Relaxed structures from a DFT study of Co on Si's site in Si2ON2 (Cmc21)

They can include metastable forms and reference structures, such as a clean host or a free molecule. Learned potentials proposed many of the starting structures, and made any amorphous part.

A periodic cell (CoN32O16Si31, charge +3, net moment 4 μB), relaxed in DD-RSH-CAM with forces of up to 0.13 eV/Å left:
80
Lattice="8.8846 -5.5009 0 -8.8846 -5.5009 0 0 -5.5009 -9.712" pbc="T T T"
Si -2.893 -12.875 -9.709
Si 7.225 -10.092 -9.688
Si 1.501 -10.109 -9.602
O -0.042 -9.826 -9.599
O -4.476 -12.537 -9.502
O -0.14 -15.143 -9.362
N -2.61 -14.38 -8.953
N -1.992 -11.622 -8.961
N 6.89 -11.611 -8.958
N -2.511 -8.858 -8.987
N 1.981 -11.62 -8.912
N 2.402 -8.827 -8.88
N -6.457 -10.197 -8.792
N -6.634 -11.424 -8.689
Si 1.579 -11.896 -7.266
Si -1.578 -11.787 -7.299
Si -2.855 -9.046 -7.316
Si 6.005 -9.029 -7.269
Si -1.607 -6.285 -7.306
O -4.45 -9.408 -7.193
Si 2.875 -9.115 -7.223
O -0.004 -6.618 -7.212
O -0.001 -12.095 -7.129
Si -6.023 -9.309 -7.12
O 4.439 -9.34 -7.039
Si 1.542 -6.393 -7.045
N -6.491 -7.757 -6.573
N -2.483 -13.027 -6.531
N 2.018 -10.413 -6.511
N -1.947 -10.279 -6.543
N 6.937 -10.287 -6.531
N -2.492 -7.548 -6.547
N 2.446 -7.65 -6.433
N 1.983 -4.959 -6.29
Si 1.602 -10.244 -4.857
Si -1.533 -10.138 -4.876
Si -6.052 -7.553 -4.876
Si -2.892 -7.432 -4.88
Si 6.046 -7.372 -4.862
Si -1.613 -4.666 -4.854
Si 2.926 -7.475 -4.803
O 0.051 -9.885 -4.651
O -4.489 -7.284 -4.711
Si 1.522 -4.762 -4.684
O 4.464 -7.101 -4.608
O -0.035 -4.497 -4.532
N 1.95 -11.79 -4.155
N -1.935 -11.626 -4.107
N 2.566 -8.998 -4.119
N -2.427 -8.893 -4.098
N 6.437 -8.873 -4.116
N -2.073 -6.145 -4.1
N -6.44 -9.017 -3.99
N 1.949 -6.288 -3.996
Si 2.996 -9.165 -2.505
Si -7.302 -6.417 -2.492
Si -2.79 -3.492 -2.456
Si -2.818 -9.043 -2.441
Si 1.44 -6.484 -2.42
Si -1.686 -6.281 -2.444
Si 7.357 -6.259 -2.449
Si 2.953 -3.664 -2.375
O 0.03 -12.067 -2.2
O -4.381 -9.394 -2.181
O 4.523 -9.206 -2.175
O -0.103 -6.58 -2.176
N 2.091 -10.423 -1.84
N -1.906 -10.265 -1.666
N -2.531 -7.537 -1.662
N 6.496 -7.52 -1.692
N -1.997 -4.786 -1.686
N -6.471 -7.684 -1.629
N 2.284 -7.762 -1.544
N 2.244 -5.119 -1.465
Co 1.25 -9.403 -0.629
Si 3.005 -6.603 -0.445
Si -2.82 -1.856 -0.061
O 4.465 -6.956 -0.03
Si -1.634 -4.632 -0.031
Si 2.908 -1.939 -0.029

A periodic cell (CoN32O16Si31, charge +2, net moment 1 μB), relaxed in DD-RSH-CAM with forces of up to 0.25 eV/Å left:
80
Lattice="8.8846 -5.5009 0 -8.8846 -5.5009 0 0 -5.5009 -9.712" pbc="T T T"
Si -2.904 -12.907 -9.705
Si -1.553 -10.213 -9.699
Si 7.127 -10.158 -9.681
O 4.513 -12.671 -9.578
O -4.487 -12.544 -9.533
O 0.02 -9.945 -9.474
O -0.223 -15.247 -9.381
N 2.004 -11.704 -8.951
N 2.496 -8.967 -8.954
N 2.589 -14.35 -8.885
N -6.915 -11.75 -8.928
N -1.98 -11.692 -8.93
N 6.886 -11.675 -8.931
N -2.422 -8.94 -8.939
N 6.225 -8.921 -8.934
Si -1.558 -11.843 -7.273
Si 1.58 -11.84 -7.281
Si -2.789 -9.082 -7.272
Si 2.862 -9.091 -7.269
Si -1.592 -6.306 -7.278
Si -5.927 -9.071 -7.173
Si 5.974 -9.063 -7.246
Si 1.567 -6.335 -7.205
O 0.019 -12.152 -7.102
O -4.377 -9.382 -7.084
O 0.001 -6.572 -7.127
O 4.413 -9.348 -6.977
N -2.465 -13.076 -6.502
N 2.5 -13.081 -6.516
N -6.869 -10.333 -6.518
N -1.913 -10.336 -6.506
N 1.948 -10.337 -6.536
N 6.893 -10.323 -6.517
N -2.435 -7.585 -6.508
N 2.471 -7.584 -6.518
Si 1.578 -10.186 -4.875
Si -5.987 -7.442 -4.859
Si 2.906 -7.423 -4.871
Si -1.574 -4.689 -4.859
Si -1.547 -10.18 -4.837
Si -2.844 -7.435 -4.848
Si 6.048 -7.428 -4.838
Si 1.574 -4.691 -4.848
O 0.008 -4.432 -4.675
O 0.027 -9.894 -4.596
O -4.425 -7.174 -4.643
O 4.468 -7.159 -4.62
N -1.942 -11.676 -4.075
N 1.962 -11.708 -4.143
N -6.419 -8.933 -4.102
N -2.454 -8.93 -4.083
N 2.515 -8.936 -4.127
N 6.454 -8.925 -4.083
N -1.968 -6.177 -4.082
N 1.99 -6.19 -4.102
Si 3.007 -9.011 -2.52
Si -7.311 -6.41 -2.516
Si 1.559 -6.346 -2.451
Si 2.863 -3.617 -2.451
Si -2.885 -9.06 -2.431
Si -1.569 -6.344 -2.422
Si 7.304 -6.285 -2.411
Si -2.771 -3.579 -2.421
O 0.025 -11.916 -2.166
O -4.46 -9.316 -2.217
O 4.52 -9.335 -2.186
O 0.006 -6.651 -2.222
N 2.132 -10.376 -1.8
N -6.46 -7.615 -1.674
N 2.472 -7.613 -1.672
N 6.519 -7.599 -1.653
N 1.979 -4.864 -1.667
N -1.927 -4.846 -1.652
N -2.057 -10.331 -1.638
N -2.483 -7.577 -1.648
Co 1.389 -10.05 -0.078
Si 2.96 -7.336 -0.048
Si 1.574 -4.711 -0.007
Si -2.789 -1.959 -0.004
Si 2.898 -2.022 -0.037

A periodic cell (CoN32O16Si31, charge +1, net moment 6 μB), relaxed in DD-RSH-CAM with forces of up to 0.23 eV/Å left:
80
Lattice="8.8846 -5.5009 0 -8.8846 -5.5009 0 0 -5.5009 -9.712" pbc="T T T"
Si -2.897 -12.908 -9.706
Si -1.559 -10.202 -9.707
Si 7.169 -10.151 -9.671
O 4.502 -12.664 -9.56
O -4.476 -12.566 -9.515
O 0.018 -9.94 -9.49
O -0.204 -15.271 -9.312
N -2.643 -14.418 -8.939
N 2.571 -14.352 -8.895
N -6.896 -11.754 -8.92
N -1.98 -11.683 -8.934
N 1.999 -11.702 -8.947
N 6.882 -11.675 -8.929
N 2.488 -8.963 -8.949
N -2.429 -8.935 -8.94
Si -1.563 -11.832 -7.276
Si 1.58 -11.83 -7.278
Si -2.808 -9.077 -7.276
Si 2.863 -9.088 -7.268
Si 5.984 -9.061 -7.254
Si -1.591 -6.307 -7.279
Si -5.954 -9.063 -7.193
Si 1.57 -6.336 -7.209
O 0.013 -12.12 -7.097
O -4.396 -9.365 -7.093
O 0.001 -6.58 -7.125
O 4.421 -9.339 -7
N -2.455 -13.076 -6.507
N 2.479 -13.08 -6.509
N -6.872 -10.334 -6.518
N -1.938 -10.333 -6.507
N 1.962 -10.336 -6.528
N 6.893 -10.323 -6.513
N -2.438 -7.585 -6.506
N 2.472 -7.586 -6.511
Si 1.591 -10.187 -4.859
Si -5.997 -7.442 -4.851
Si 2.909 -7.435 -4.857
Si -1.569 -4.685 -4.856
Si -1.547 -10.181 -4.841
Si -2.845 -7.436 -4.845
Si 6.051 -7.423 -4.841
Si 1.585 -4.697 -4.844
O -4.426 -7.186 -4.652
O 0.015 -4.439 -4.674
O 0.026 -9.903 -4.629
O 4.474 -7.15 -4.643
N -1.946 -11.671 -4.075
N 1.977 -11.703 -4.13
N -6.409 -8.941 -4.1
N -2.444 -8.927 -4.081
N 2.514 -8.934 -4.127
N 6.461 -8.917 -4.086
N -1.973 -6.173 -4.082
N 1.994 -6.193 -4.097
Si 2.937 -9.069 -2.479
Si -7.284 -6.345 -2.475
Si -2.867 -9.067 -2.426
Si -1.571 -6.334 -2.422
Si 1.573 -6.346 -2.442
Si 7.331 -6.301 -2.411
Si -2.807 -3.57 -2.427
Si 2.868 -3.608 -2.443
O 0.028 -12.026 -2.189
O -4.444 -9.331 -2.22
O 4.5 -9.303 -2.219
O 0.005 -6.622 -2.226
N 2.083 -10.364 -1.793
N -6.441 -7.618 -1.674
N 2.476 -7.598 -1.673
N 6.497 -7.591 -1.655
N 1.989 -4.861 -1.663
N -1.949 -4.839 -1.655
N -2.007 -10.327 -1.64
N -2.477 -7.576 -1.649
Co 1.391 -10.116 -0.15
Si 2.945 -7.351 -0.052
Si 1.578 -4.709 -0.007
Si 2.902 -2.017 -0.044
Si -2.805 -1.949 -0.008

A periodic cell (CoN32O16Si31, charge -1, net moment 4 μB), relaxed in DD-RSH-CAM with forces of up to 0.16 eV/Å left:
80
Lattice="8.8846 -5.5009 0 -8.8846 -5.5009 0 0 -5.5009 -9.712" pbc="T T T"
Si 2.926 -12.927 -9.701
Si -1.577 -10.186 -9.702
Si 1.589 -10.208 -9.706
Co -7.382 -10.123 -9.698
Si 7.216 -10.134 -9.694
Si 2.831 -7.446 -9.707
O -4.481 -12.611 -9.555
O 4.492 -12.549 -9.564
O 0.005 -9.941 -9.503
O -0.196 -15.159 -9.448
N 2.502 -8.973 -8.951
N 2.657 -14.373 -8.9
N -1.998 -11.681 -8.942
N 1.984 -11.694 -8.944
N 6.927 -11.667 -8.939
N -2.462 -8.918 -8.935
N 6.24 -8.93 -8.944
N 1.94 -6.28 -8.909
Si 1.589 -11.851 -7.284
Si -1.567 -11.828 -7.286
Si -5.955 -9.067 -7.269
Si -2.834 -9.063 -7.262
Si 2.841 -9.083 -7.274
Si 5.968 -9.06 -7.267
Si -1.563 -6.293 -7.278
Si 1.585 -6.334 -7.281
O 0.005 -12.112 -7.095
O -4.387 -9.336 -6.965
O 4.409 -9.326 -6.99
O 0 -6.535 -7.012
N -2.466 -13.071 -6.515
N 2.478 -13.089 -6.5
N -6.862 -10.339 -6.521
N -1.933 -10.325 -6.519
N 1.962 -10.348 -6.521
N 6.878 -10.313 -6.513
N -2.437 -7.564 -6.512
N 2.437 -7.603 -6.499
Si -1.557 -10.18 -4.85
Si -6.015 -7.453 -4.852
Si -2.856 -7.43 -4.854
Si 2.871 -7.446 -4.859
Si 6.024 -7.425 -4.852
Si -1.574 -4.677 -4.859
Si 1.592 -4.702 -4.869
Si 1.594 -10.203 -4.849
O 4.449 -7.165 -4.659
O 0.009 -4.439 -4.679
O 0.016 -9.929 -4.637
O -4.433 -7.193 -4.643
N -1.986 -11.664 -4.087
N 1.967 -11.715 -4.122
N -6.423 -8.946 -4.09
N -2.44 -8.918 -4.086
N 2.494 -8.937 -4.116
N 6.446 -8.913 -4.083
N -1.987 -6.165 -4.082
N 1.987 -6.189 -4.085
Si -2.873 -9.072 -2.431
Si 2.869 -9.097 -2.445
Si -7.306 -6.327 -2.45
Si -1.574 -6.326 -2.421
Si 1.592 -6.348 -2.421
Si 7.31 -6.317 -2.424
Si -2.85 -3.568 -2.423
Si 2.85 -3.581 -2.426
O -0.005 -12.101 -2.254
O -4.451 -9.325 -2.247
O 4.462 -9.321 -2.237
O 0.004 -6.586 -2.235
N 1.971 -10.343 -1.794
N -2.027 -10.344 -1.657
N -6.452 -7.606 -1.664
N -2.467 -7.581 -1.657
N 2.48 -7.599 -1.656
N 6.454 -7.589 -1.655
N 1.985 -4.852 -1.659
N -1.973 -4.833 -1.652
Si -2.917 -7.421 -0.001
Si -2.84 -1.914 0

A periodic cell (CoN32O16Si31, charge -2, net moment 3 μB), relaxed in DD-RSH-CAM:
80
Lattice="8.8846 -5.5009 0 -8.8846 -5.5009 0 0 -5.5009 -9.712" pbc="T T T"
Si -2.956 -12.917 -9.708
Si 2.943 -12.945 -9.709
Si -1.578 -10.186 -9.696
Si 1.596 -10.223 -9.705
Si 7.22 -10.106 -9.659
Si 2.799 -7.451 -9.706
Si -2.839 -7.399 -9.707
O -4.51 -12.575 -9.57
O 4.503 -12.498 -9.602
O 0.006 -9.948 -9.498
O -0.262 -15.07 -9.313
N 1.985 -11.71 -8.955
N 2.531 -9.007 -8.959
N -2.014 -11.68 -8.939
N 6.921 -11.66 -8.926
N -6.137 -8.86 -8.9
N -2.463 -8.913 -8.933
N 6.159 -8.934 -8.947
N 1.862 -6.371 -8.908
Si 1.592 -11.867 -7.296
Si -1.565 -11.829 -7.288
Si -5.936 -9.077 -7.292
Si -2.833 -9.058 -7.256
Si 2.834 -9.088 -7.274
Si 5.946 -9.053 -7.264
Si -1.561 -6.28 -7.272
Si 1.57 -6.337 -7.302
O 0.004 -12.12 -7.101
O -0.012 -6.521 -6.954
O -4.371 -9.346 -6.919
O 4.397 -9.326 -6.947
N -2.467 -13.066 -6.511
N 2.479 -13.102 -6.507
N -6.842 -10.35 -6.528
N 1.959 -10.361 -6.529
N -1.922 -10.321 -6.517
N 6.858 -10.304 -6.507
N -2.432 -7.56 -6.504
N 2.422 -7.608 -6.504
Si -6.017 -7.473 -4.865
Si 2.874 -7.456 -4.875
Si -1.569 -4.673 -4.861
Si 1.6 -4.714 -4.886
Si -1.542 -10.179 -4.848
Si 1.608 -10.215 -4.849
Si -2.857 -7.429 -4.85
Si 6.028 -7.416 -4.847
O 4.452 -7.154 -4.665
O 0.015 -4.442 -4.687
O 0.028 -9.923 -4.638
O -4.435 -7.2 -4.642
N -1.985 -11.656 -4.078
N 1.958 -11.744 -4.148
N -6.418 -8.964 -4.095
N -2.424 -8.914 -4.081
N 2.522 -8.947 -4.135
N 6.467 -8.902 -4.08
N -1.994 -6.157 -4.076
N 1.987 -6.202 -4.095
Si 2.878 -9.103 -2.451
Si -7.293 -6.318 -2.461
Si -2.87 -9.073 -2.424
Si 1.595 -6.354 -2.429
Si -1.576 -6.324 -2.415
Si 7.324 -6.301 -2.409
Si -2.837 -3.554 -2.419
Si 2.849 -3.587 -2.429
O 0.001 -12.105 -2.268
O -4.448 -9.337 -2.257
O 4.482 -9.299 -2.25
O 0.001 -6.594 -2.243
N 1.996 -10.348 -1.872
N -6.459 -7.619 -1.676
N -2.478 -7.574 -1.651
N 2.491 -7.591 -1.674
N 1.979 -4.857 -1.663
N -2.02 -10.331 -1.639
N 6.478 -7.583 -1.646
N -1.969 -4.827 -1.649
Co -7.408 -4.61 -0.002

A periodic cell (CoN32O16Si31, charge -3, net moment 2 μB), relaxed in DD-RSH-CAM with forces of up to 0.27 eV/Å left:
80
Lattice="8.8846 -5.5009 0 -8.8846 -5.5009 0 0 -5.5009 -9.712" pbc="T T T"
Co 1.14 -15.637 -9.705
Si 2.846 -12.976 -9.703
Si 2.83 -7.427 -9.703
O -4.453 -12.665 -9.563
O 4.421 -12.626 -9.588
Si 7.476 -10.165 -9.604
O -0.002 -9.918 -9.544
N -2.488 -14.41 -8.96
N -1.992 -11.667 -8.961
N 1.959 -11.682 -8.961
N 6.866 -11.707 -9.007
N 2.513 -8.983 -8.968
N -2.483 -8.92 -8.974
N 2.484 -14.365 -8.899
N 1.929 -6.322 -8.903
O 8.512 -10.236 -8.28
Si -1.345 -6.101 -7.419
Si -1.582 -11.788 -7.298
Si 1.588 -11.838 -7.295
Si -6 -9.067 -7.319
Si 2.884 -9.075 -7.296
Si 6.035 -9.057 -7.293
Si -2.831 -8.974 -7.286
Si 1.604 -6.342 -7.294
O -0.005 -12.049 -7.096
O 4.459 -9.316 -7.083
O -4.402 -9.262 -7.043
O 0.071 -6.703 -6.868
N -2.376 -7.491 -6.571
N 2.446 -13.09 -6.505
N -2.458 -13.047 -6.524
N -6.817 -10.357 -6.502
N -1.968 -10.289 -6.539
N 2.009 -10.344 -6.529
N 6.818 -10.318 -6.455
N 2.512 -7.6 -6.508
Si -1.556 -10.159 -4.875
Si 1.612 -10.202 -4.86
Si -6.001 -7.453 -4.873
Si -2.82 -7.401 -4.932
Si 2.889 -7.449 -4.867
Si 6.039 -7.415 -4.859
Si -1.575 -4.676 -4.858
Si 1.603 -4.701 -4.88
O 0.028 -9.932 -4.689
O -4.415 -7.187 -4.696
O 0.017 -4.431 -4.671
O 4.465 -7.157 -4.639
N 1.983 -11.718 -4.132
N -1.978 -11.648 -4.107
N -6.41 -8.942 -4.094
N -2.421 -8.891 -4.11
N 2.499 -8.933 -4.122
N 6.449 -8.902 -4.085
N -1.985 -6.156 -4.08
N 1.998 -6.19 -4.091
Si -7.319 -6.307 -2.451
Si -2.832 -9.077 -2.437
Si 2.82 -9.109 -2.43
Si -1.58 -6.309 -2.432
Si 1.595 -6.328 -2.432
Si 7.301 -6.293 -2.424
Si -2.886 -3.556 -2.438
Si 2.873 -3.557 -2.432
O -0.019 -12.159 -2.293
O -4.427 -9.306 -2.268
O 4.428 -9.334 -2.252
O 0.003 -6.549 -2.238
N 1.89 -10.32 -1.827
N -1.989 -10.327 -1.663
N -6.438 -7.586 -1.675
N -2.446 -7.572 -1.672
N 2.449 -7.588 -1.676
N 6.405 -7.574 -1.693
N -1.995 -4.818 -1.671
N 1.997 -4.831 -1.673
Si -2.883 -7.445 -0.013
Si -1.59 -4.667 -0.01
Si 1.588 -4.694 -0.007
Si -2.898 -1.917 -0.03

A periodic cell (CoN32O16Si31, charge -5, net moment 2 μB), relaxed in DD-RSH-CAM with forces of up to 0.22 eV/Å left:
80
Lattice="8.8846 -5.5009 0 -8.8846 -5.5009 0 0 -5.5009 -9.712" pbc="T T T"
Co 1.065 -15.564 -9.709
Si -2.868 -13.002 -9.702
Si 2.885 -12.972 -9.698
Si -1.601 -10.174 -9.708
Si 1.593 -10.184 -9.709
Si 2.816 -7.387 -9.686
Si -2.829 -7.345 -9.695
O -4.443 -12.696 -9.573
O 4.465 -12.586 -9.596
O -0.007 -9.949 -9.539
N -2.005 -11.676 -8.96
N 1.993 -11.668 -8.959
N 6.939 -11.644 -8.955
N 2.494 -8.959 -8.976
N -2.47 -8.904 -8.966
N -2.471 -14.466 -8.949
N 2.541 -14.368 -8.906
N 1.923 -6.277 -8.925
O -0.003 -5.096 -7.71
Si -1.276 -6.174 -7.356
Si 1.305 -6.193 -7.377
Si -1.58 -11.815 -7.302
Si 1.603 -11.819 -7.298
Si -5.993 -9.086 -7.314
Si 6.008 -9.108 -7.315
Si -2.839 -8.985 -7.283
Si 2.841 -8.994 -7.291
O 0.006 -12.054 -7.11
O 4.418 -9.298 -7.079
O -4.397 -9.298 -7.034
O 0.001 -7.117 -6.817
N -2.465 -7.504 -6.559
N -2.448 -13.081 -6.534
N 2.465 -13.073 -6.515
N -6.753 -10.36 -6.456
N -1.965 -10.306 -6.548
N 1.984 -10.312 -6.54
N 2.478 -7.524 -6.55
N 6.756 -10.363 -6.441
Si -1.567 -10.165 -4.883
Si 1.605 -10.169 -4.866
Si -6.024 -7.434 -4.873
Si -2.855 -7.404 -4.929
Si 2.866 -7.405 -4.933
Si 6.027 -7.426 -4.88
Si -1.596 -4.685 -4.869
Si 1.605 -4.69 -4.885
O 0.012 -9.924 -4.676
O -4.441 -7.185 -4.654
O 4.457 -7.153 -4.665
O 0.002 -4.458 -4.685
N 1.988 -11.684 -4.151
N -1.993 -11.659 -4.135
N -6.458 -8.908 -4.082
N -2.449 -8.897 -4.13
N 2.492 -8.888 -4.147
N 6.458 -8.898 -4.075
N -2.007 -6.161 -4.07
N 2.006 -6.163 -4.078
O -0.004 -12.19 -2.451
Si -2.865 -9.071 -2.463
Si 2.83 -9.071 -2.456
Si -7.319 -6.269 -2.451
Si 7.322 -6.299 -2.451
Si -1.59 -6.318 -2.425
Si 1.6 -6.314 -2.43
Si -2.867 -3.531 -2.422
Si 2.84 -3.521 -2.428
O -4.461 -9.286 -2.29
O 4.444 -9.285 -2.269
O 0.001 -6.526 -2.255
N 1.927 -10.29 -1.87
N -2.041 -10.342 -1.748
N -6.444 -7.556 -1.67
N -2.461 -7.58 -1.675
N 2.485 -7.551 -1.679
N 6.453 -7.567 -1.662
N -2.002 -4.82 -1.661
N 1.98 -4.808 -1.669
Si -1.223 -10.147 -0.109

A periodic cell (CoN32O16Si31, charge +1, net moment 2 μB), relaxed in DD-RSH-CAM with forces of up to 0.13 eV/Å left:
80
Lattice="8.8846 -5.5009 0 -8.8846 -5.5009 0 0 -5.5009 -9.712" pbc="T T T"
Si -1.561 -10.204 -9.704
Si 7.176 -10.131 -9.697
Si 2.863 -7.471 -9.703
O 4.507 -12.657 -9.555
O -4.472 -12.595 -9.556
Co -7.473 -10.226 -9.648
O -0.202 -15.145 -9.485
O 0.015 -9.943 -9.493
N -2.641 -14.424 -8.937
N 2.578 -14.34 -8.891
N -1.988 -11.686 -8.937
N 1.988 -11.702 -8.946
N 6.917 -11.659 -8.94
N 2.508 -8.977 -8.949
N -2.427 -8.928 -8.942
N 1.977 -6.28 -8.9
Si -1.574 -11.835 -7.279
Si 1.571 -11.835 -7.277
Si -2.807 -9.068 -7.278
Si 2.858 -9.087 -7.27
Si 5.971 -9.061 -7.257
Si -1.577 -6.296 -7.274
Si 1.574 -6.348 -7.259
Si -5.952 -9.076 -7.185
O 0.004 -12.123 -7.092
O -4.391 -9.362 -7.092
O 4.413 -9.344 -6.984
O -0.005 -6.547 -7.045
N -2.475 -13.073 -6.507
N 2.475 -13.082 -6.511
N -6.886 -10.334 -6.517
N -1.939 -10.33 -6.513
N 1.96 -10.343 -6.524
N 6.885 -10.314 -6.515
N -2.452 -7.57 -6.516
N 2.446 -7.601 -6.502
Si 1.57 -10.19 -4.868
Si -6.005 -7.447 -4.854
Si -2.856 -7.428 -4.855
Si 2.873 -7.43 -4.865
Si -1.582 -4.681 -4.858
Si 1.565 -4.69 -4.855
Si -1.568 -10.179 -4.847
Si 6.02 -7.429 -4.845
O -4.438 -7.176 -4.651
O -0.003 -4.418 -4.661
O 0.008 -9.918 -4.616
O 4.442 -7.172 -4.628
N -1.979 -11.671 -4.085
N 1.962 -11.703 -4.13
N -6.431 -8.933 -4.093
N -2.457 -8.92 -4.091
N 2.475 -8.932 -4.105
N 6.431 -8.922 -4.082
N -1.98 -6.171 -4.084
N 1.978 -6.183 -4.096
Si 2.952 -9.018 -2.487
Si -7.32 -6.401 -2.494
Si -2.882 -9.059 -2.437
Si -1.573 -6.336 -2.425
Si 1.566 -6.324 -2.442
Si 7.287 -6.293 -2.423
Si -2.814 -3.579 -2.42
Si 2.861 -3.589 -2.437
O 0.001 -11.982 -2.207
O -4.456 -9.324 -2.236
O 4.48 -9.35 -2.187
O 0.004 -6.614 -2.224
N 2.054 -10.356 -1.767
N -2.047 -10.331 -1.653
N -6.441 -7.591 -1.665
N -2.471 -7.579 -1.657
N 2.481 -7.584 -1.675
N 6.474 -7.592 -1.66
N -1.956 -4.842 -1.653
N 1.983 -4.846 -1.661
Si -2.906 -7.416 -0.001
Si 2.946 -7.342 -0.04
Si 1.581 -4.697 0
Si -2.794 -1.936 -0.001

A periodic cell (CoN32O16Si31, charge +1, net moment 4 μB), relaxed in DD-RSH-CAM:
80
Lattice="8.8846 -5.5009 0 -8.8846 -5.5009 0 0 -5.5009 -9.712" pbc="T T T"
Si -2.907 -12.903 -9.705
Si -1.568 -10.196 -9.707
Si 7.166 -10.145 -9.673
O 4.484 -12.678 -9.552
O -4.486 -12.561 -9.512
O 0.009 -9.937 -9.494
O -0.21 -15.265 -9.314
N 2.482 -8.963 -8.951
N -2.646 -14.414 -8.938
N 2.553 -14.349 -8.885
N -6.899 -11.748 -8.917
N -1.99 -11.677 -8.933
N 1.986 -11.698 -8.942
N 6.862 -11.665 -8.93
N -2.433 -8.927 -8.937
Si -1.572 -11.828 -7.274
Si 1.572 -11.829 -7.273
Si -2.811 -9.071 -7.273
Si 2.854 -9.084 -7.268
Si 5.975 -9.054 -7.254
Si -1.603 -6.299 -7.282
Si -5.957 -9.065 -7.188
Si 1.559 -6.337 -7.21
O 0.005 -12.116 -7.094
O -4.399 -9.364 -7.097
O -0.011 -6.574 -7.128
O 4.412 -9.332 -7
N -2.466 -13.07 -6.505
N 2.472 -13.082 -6.507
N -6.877 -10.337 -6.516
N -1.944 -10.329 -6.504
N 1.958 -10.334 -6.527
N 6.885 -10.315 -6.515
N -2.449 -7.576 -6.506
N 2.46 -7.584 -6.51
Si 1.583 -10.186 -4.857
Si 2.898 -7.438 -4.856
Si -1.579 -4.678 -4.856
Si -1.555 -10.175 -4.838
Si -6.009 -7.442 -4.847
Si -2.857 -7.43 -4.844
Si 6.04 -7.418 -4.839
Si 1.575 -4.698 -4.844
O 0.005 -4.436 -4.675
O 0.018 -9.901 -4.628
O -4.437 -7.183 -4.65
O 4.462 -7.147 -4.643
N -1.958 -11.665 -4.072
N 1.959 -11.707 -4.132
N -6.416 -8.944 -4.1
N -2.452 -8.92 -4.078
N 2.51 -8.936 -4.124
N 6.452 -8.911 -4.084
N -1.985 -6.166 -4.082
N 1.983 -6.194 -4.097
Si 2.925 -9.077 -2.476
Si -7.293 -6.343 -2.474
Si -2.875 -9.063 -2.423
Si 1.562 -6.35 -2.442
Si -1.583 -6.328 -2.422
Si 7.323 -6.297 -2.409
Si -2.817 -3.562 -2.425
Si 2.861 -3.608 -2.443
O 0.019 -12.033 -2.187
O -4.452 -9.336 -2.22
O 4.49 -9.297 -2.216
O -0.007 -6.617 -2.227
N 2.071 -10.367 -1.795
N -6.453 -7.621 -1.674
N 2.462 -7.603 -1.67
N 6.481 -7.583 -1.653
N 1.982 -4.864 -1.665
N -1.959 -4.832 -1.655
N -2.012 -10.321 -1.64
N -2.491 -7.568 -1.649
Co 1.392 -10.102 -0.146
Si 2.925 -7.35 -0.048
Si 1.57 -4.707 -0.01
Si 2.893 -2.014 -0.044
Si -2.819 -1.944 -0.006

A periodic cell (CoN32O16Si31, net moment 1 μB), relaxed in DD-RSH-CAM:
80
Lattice="8.8846 -5.5009 0 -8.8846 -5.5009 0 0 -5.5009 -9.712" pbc="T T T"
Co 1.447 -15.585 -9.7
Si -2.92 -12.915 -9.702
Si 2.941 -12.948 -9.703
Si -1.577 -10.19 -9.69
Si 7.185 -10.119 -9.675
O 4.495 -12.531 -9.617
O -4.497 -12.542 -9.549
O 0.006 -9.934 -9.484
O -0.272 -15.102 -9.368
N 1.986 -11.711 -8.956
N 2.495 -8.984 -8.951
N -1.998 -11.684 -8.931
N 6.904 -11.667 -8.938
N -6.163 -8.886 -8.905
N -2.469 -8.923 -8.931
N 6.159 -8.933 -8.945
N 1.944 -6.324 -8.906
Si 1.58 -11.873 -7.298
Si -1.563 -11.838 -7.277
Si -5.925 -9.066 -7.284
Si -2.826 -9.07 -7.253
Si 2.844 -9.103 -7.263
Si 5.955 -9.063 -7.259
Si -1.58 -6.294 -7.29
Si 1.576 -6.338 -7.209
O 0.006 -12.14 -7.087
O 0.002 -6.568 -7.082
O 4.399 -9.346 -6.954
O -4.373 -9.353 -6.926
N -2.477 -13.074 -6.508
N 2.49 -13.094 -6.513
N 1.943 -10.357 -6.534
N -6.841 -10.349 -6.528
N -1.915 -10.328 -6.514
N 6.88 -10.316 -6.517
N -2.427 -7.569 -6.506
N 2.446 -7.61 -6.495
Si 1.58 -10.213 -4.87
Si -5.997 -7.467 -4.874
Si -2.851 -7.432 -4.851
Si 2.886 -7.448 -4.855
Si -1.568 -4.687 -4.864
Si 1.596 -4.702 -4.874
Si -1.556 -10.182 -4.844
Si 6.035 -7.432 -4.843
O 0.018 -4.447 -4.692
O 0.02 -9.92 -4.604
O -4.431 -7.181 -4.635
O 4.455 -7.182 -4.628
N -1.975 -11.67 -4.079
N 1.956 -11.735 -4.147
N -6.421 -8.95 -4.095
N 2.494 -8.952 -4.117
N -2.446 -8.923 -4.081
N 6.463 -8.921 -4.082
N -1.979 -6.17 -4.079
N 1.989 -6.196 -4.093
Si 2.954 -9.037 -2.481
Si -7.317 -6.396 -2.503
Si -2.88 -9.066 -2.425
Si 1.577 -6.356 -2.431
Si -1.573 -6.336 -2.417
Si 7.292 -6.293 -2.41
Si -2.804 -3.575 -2.42
Si 2.853 -3.611 -2.444
O 0.003 -11.997 -2.22
O -4.46 -9.317 -2.231
O 4.497 -9.348 -2.224
O 0.002 -6.622 -2.234
N 2.069 -10.378 -1.82
N -6.46 -7.615 -1.671
N 2.483 -7.607 -1.673
N 6.488 -7.598 -1.651
N 1.97 -4.858 -1.667
N -2.055 -10.336 -1.644
N -2.485 -7.574 -1.648
N -1.951 -4.841 -1.645
Si 1.575 -4.735 0.001
Si 2.881 -2.021 -0.026
Si -2.842 -1.918 0
